DFT results

According to PET-OMAD-S (machine-learned potential), Sr₂LuWO₆ in C2/m has a volume of 13.5 A^3/atom. According to HSE06, Cu₂InAlS₃Se in P1 has a volume of 20.8 A^3/atom. At the PBEsol level, Pd₇Sn in Fm3̄m shows a volume of 15.1 A^3/atom. At the r2SCAN level, Be₆S₅O in P31m (-0.8% (0001) biaxial strain) shows a volume of 12.8 A^3/atom. According to PBEsol, Zr₃NbC₄ in Cmmm has a volume of 12.2 A^3/atom. According to r²SCAN+D3(BJ), Ti₂V₃C₄ in C2/m has a volume of 10.1 A^3/atom. According to r²SCAN+D4, O (oxygen) in Cmcm (at p = 3 GPa) has a volume of 10.2 A^3/atom. According to LDA, B1 indium(III) phosphide has a volume of 19.8 A^3/atom. When InP (F-43m) is measured, the volume is 25.41 Å³/atom (diffraction).